First-principles data

crystal, symmetry, case, experiment, method, remark, highest Γ-point phonon frequency [1/cm]
alpha-BeCl₂, -, under biaxial strain of -1% in the (100) plane, -, r²SCAN+D3(BJ), without LO-TO splitting, 703
NaCuSe, P4/nmm, "+2.4% uniaxial strain along [110], other dimensions held", -, PET-MAD-S 1.6 (machine-learned potential), without LO-TO splitting, 184
SnZrBa₂O₆, Fm3̄m, using the Ba₂TiSnO₆ cell parameters, -, DFT-PBEsol, without LO-TO splitting, 870
Ge₅Si, Imm2, under biaxial strain of -0.75% in the (001) plane, -, DFT-r2SCAN, without LO-TO splitting, 400
GaN, P6₃/mmc, -, GaN (F-43m): highest zone-centre phonon 552 cm⁻¹, DFT (LDA), without LO-TO splitting, 614
ZrSiS, P4/nmm, under biaxial strain of +2.4% in the (001) plane, "unstrained ZrSiS (tetragonal PbFCl-type, P4/nmm): highest zone-centre phonon 347 cm⁻¹ (single crystal, 300 K, Raman spectroscopy)", DFT-PBEsol, without LO-TO splitting, 345
LaKO₂, R3̄m, under biaxial strain of +3.6% in the (101̄0) plane, -, PET-OMat-S+D3(BJ) (machine-learned potential), without LO-TO splitting, 402
Pt2Al3, P-3m1, -0.8% biaxial strain in the (0001) plane, -, MACE-MPA-0 (machine-learned potential), without LO-TO splitting, 336
HfCaO₃, Pm3̄m, using the SrHfO₃ cell parameters, -, DFT-r2SCAN, without LO-TO splitting, 597
Ga8As7P, P3m1, -2.4% biaxial strain in the (0001) plane, -, DFT-PBEsol, without LO-TO splitting, 368
Al₃Sc₂YN₆, Cm, -, -, DFT-PBEsol, without LO-TO splitting, 690
BaCl₂, Pnma, using the BaBr₂ cell parameters, -, DFT-PBEsol, without LO-TO splitting, 177
HfN, Fm3̄m, at p = 9 GPa, -, AM05, without LO-TO splitting, 525
beta-NaS, P63/mmc, -1.5% biaxial strain in the (11-20) plane, "unstrained NaS (P63/mmc): highest zone-centre phonon 450 cm⁻¹ (powder, Raman)", DFT-PBEsol, without LO-TO splitting, 444
Ge₅C₃, P4̄3m, -, -, DFT-PBEsol, without LO-TO splitting, 603
TiBaO₃, Pm3̄m, using the SrTiO₃ cell parameters, "unstrained TiBaO3 (P4mm): highest zone-centre phonon 515 cm⁻¹ (single crystal, Raman)", PET-OMat-S (machine-learned potential), without LO-TO splitting, 497
omega-phase Ti, -, under biaxial strain of -0.8% in the (112̄0) plane, -, MACE-MPA-0 (machine-learned potential), without LO-TO splitting, 184
ZnCd₂Te₃, Cm, -, -, DFT-PBE, without LO-TO splitting, 163
Hg₅S₂Se₂Te, R3m, -, -, PET-OMat-S (machine-learned potential), without LO-TO splitting, 239
L12 MgAg3, Pm-3m, "+1.5% biaxial strain in the (001) plane, other dimensions held", -, DFT-PBEsol, without LO-TO splitting, 216
NbP, P-6m2, -, "NbP (I41md): highest zone-centre phonon 391 cm⁻¹ (single crystal, Raman at room temperature)", DFT-PBE, without LO-TO splitting, 360
WSnO₅, Pm, -, -, DFT-PBEsol, without LO-TO splitting, 877
SnCdLi₂S₄, Pmn2₁, -, -, DFT-PBEsol, without LO-TO splitting, 397
HgCdSSe, P3m1, -, -, DFT-PBE, without LO-TO splitting, 242
ZnPbSSe, P3m1, uniaxially strained by +3% along [0001], -, rev-vdW-DF2, without LO-TO splitting, 266
CdMg₃Ge₄O₈, Pm, -, -, SevenNet-0 (machine-learned potential), without LO-TO splitting, 665
orthorhombic SiSe₂, -, -, "highest zone-centre phonon 515 cm⁻¹ (bulk chain structure of edge-sharing tetrahedra, Raman)", rev-vdW-DF2, without LO-TO splitting, 482
KCdSb, P63mc, -, -, DFT-PBEsol, without LO-TO splitting, 158
CsCl-type RuSi, Pm3̄m, -, -, SevenNet-0 (machine-learned potential), without LO-TO splitting, 265
ZnNaP, P4/nmm, uniaxially strained by +1.5% along [001], -, DFT-PBEsol, without LO-TO splitting, 292
ordered ZnSe₀.₅Te₀.₅, R3m, -, -, PBE+D3(BJ), without LO-TO splitting, 213
ordered GaAs₀.₅Sb₀.₅, P3m1, -, -, PET-MAD-S 1.6 (machine-learned potential), without LO-TO splitting, 253